SrB2PbO6 [R-3], biaxial ε_∥ = +1.5%, (0001) plane
functional: r²SCAN
volume: 12.8 Å³ per atom

Mg4ZnSeTe4 [R3m]
functional: r²SCAN
volume: 31.1 Å³ per atom

ZnCd4S4Se [P1], -0.5% [010] uniaxial strain
functional: r²SCAN
volume: 24.7 Å³ per atom

KRbU2O6 [Fm-3m], +1% [111] uniaxial strain
functional: LDA+U
volume: 15.8 Å³ per atom

MnFePt2Ni4 [Pmm2]
functional: PET-OMat-S (machine-learned potential)
volume: 12.5 Å³ per atom

montroydite (HgO) [Pnma], -1.5% uniaxial strain along [100]
functional: r²SCAN+D3(BJ)
volume: 16.2 Å³ per atom
experiment: unstrained HgO (Pnma): volume 16.07 Å³/atom (diffraction)

SiPd2 [I4/mmm]
functional: GGA-PBEsol
volume: 13.8 Å³ per atom
experiment: SiPd2 (P-62m): volume 13.94 Å³/atom (diffraction)

FeCu4CoAl6 [Amm2]
functional: PET-OMat-S (machine-learned potential)
volume: 12.7 Å³ per atom